DFT results

GFN1-xTB (tight binding) run on rhombohedral ordered Ge0.25Si0.75 (space group R3m, rhombohedral), [0001] axis strained uniaxially by -1.2% finished: hole conductivity effective mass (directional harmonic mean) = 0.333 m₀
EAM (force field) run on Ti2Mo9Cu (space group C2/m) (remark: without LO-TO splitting) finished: top zone-centre optical mode = 309 cm-1
DFT (LDA) run on trigonal PbAlIn2Sr2 (space group P3m1, trigonal) finished: V/N = 28.0 Å^3/atom
GW (G0W0@PBE) run on InGaP2 (space group P3m1) finished: calculated band gap = 1.27 eV [measured: InGaP2 (phase not stated): band gap = 1.83 eV (p-type)]
PBE+rVV10L run on orthorhombic FeTa (space group Cmmm, orthorhombic) finished: D(E) averaged from about 0.4 eV below to about 0.4 eV above EF = 0.868 states/eV per atom, maximum atom-resolved spin moment = 1.656 μB
SevenNet-0 (machine-learned potential) run on C15 ZrV2 (space group Fd-3m) finished: modulus of rigidity (Hill average) = 2.31 GPa, Young's modulus E in the Hill approximation = 6.89 GPa, C11 = 145.1 GPa, C12 = 134.5 GPa, C44 = 1.23 GPa, νH = 0.492 [measured: Young's modulus = 54.5 GPa (resonant ultrasound spectroscopy)]
DFT (PBEsol) run on ordered MoZrSe1.5Te2.5, two-dimensional structure finished: D(E) averaged from about 0.2 eV below to about 0.2 eV above EF = 0.680 states/eV per atom
PBE+D3(BJ) run on In4Se3S (space group R3m) finished: formation energy = -0.50 eV per atom
rev-vdW-DF2 run on trigonal ScGe2SbTe5 (space group P3m1, trigonal), (0001)-plane biaxial strain: -1% finished: relative change in the (0001) interplanar spacing = 0.814 %
rev-vdW-DF2 run on trigonal ordered HfS0.5SeTe0.5 (space group P3m1, trigonal) finished: formation energy = -1.12 eV per atom
PET-OMat-S (machine-learned potential) run on tetragonal FeNi (space group P4mm, tetragonal), initial space group P4mm finished: formation energy = -0.03 eV per atom
MACE-MPA-0 (machine-learned potential) run on tetragonal Ta3TiO8 (space group P4/mmm, tetragonal) finished: modulus of rigidity (Hill average) = 57.53 GPa, Young's modulus E in the Hill approximation = 161.0 GPa, C11 = 359.2 GPa, C12 = 296.6 GPa, C13 = 145.8 GPa, C33 = 495.5 GPa
LAK run on orthorhombic VTiN2 (space group Pmm2, orthorhombic) finished: V/N = 9.4 Å^3/atom
DFT (PBEsol) run on rhombohedral PbSn2Si2 (space group R3m, rhombohedral) finished: D(E) averaged from about 0.2 eV below to about 0.2 eV above EF = 0.113 states/eV per atom
SevenNet-0 (machine-learned potential) run on tetragonal Nb2SnBaO6 (space group P4/mmm, tetragonal), (001)-plane biaxial strain: -2% finished: strain energy Es = 12.00 meV/atom, average in-plane stress (tensile positive) = -7.103 GPa
DFT (PBE) run on cubic Bi3Y4Sb (space group Pm-3m, cubic) finished: a-axis lattice constant = 6.295 Å, theoretical density = 7.352 g/cm3, ⟨dNN⟩ = 3.147 Å, minimum first-shell coordination distance d_min of Bi = 3.147 Å, distance from Bi to its farthest first-shell neighbor = 3.147 Å
DFT (PBEsol) run on InGaPAs (space group Pm) finished: a-axis lattice constant = 5.748 Å, b = 4.067 Å, unit-cell parameter c = 8.174 Å, theoretical density = 5.047 g/cm3, ⟨dNN⟩ = 2.426 Å, cell angle beta (conventional cell) = 90.15 degrees
r2SCAN+D3(BJ) run on monoclinic ZnSnCd2O4 (space group Pm, monoclinic), (001)-plane biaxial strain: -2.4% finished: calculated min. direct gap = 1.073 eV
GW (G0W0@PBE) run on A-type yttrium sesquioxide finished: calculated min. direct gap = 6.289 eV [measured: Y2O3 (Ia-3): band gap = 5.6 eV (approximate)]
SevenNet-0 (machine-learned potential) run on rhombohedral AlInO3 (space group R3c, rhombohedral), (10-10)-plane biaxial strain: +1% finished: strain energy Es = 1.743 meV/atom, average in-plane stress (tensile positive) = 2.623 GPa
DFT (PBE) run on trigonal ordered Mg0.5Zn0.5O (space group P3m1, trigonal), (0001)-plane biaxial strain: +1.5% finished: calculated band gap = 1.45 eV [measured: Mg0.5Zn0.5O (alloy): band gap = 4.5 eV (film)]
DFT (PBEsol) run on BiSbTe3, two-dimensional structure, uniaxial strain of -1.5% in the sheet plane, transverse to the shortest primitive vector finished: calculated band gap = 0.80 eV
DFT (PBEsol) run on layered TiLiO2 (space group R-3m, rhombohedral), [1-100] axis strained uniaxially by +0.8% finished: calculated band gap = 0.00 eV
PET-MAD-S 1.6 (machine-learned potential) run on Hf5Nb3 (space group Pm), at 10 GPa finished: V/N = 19.0 Å^3/atom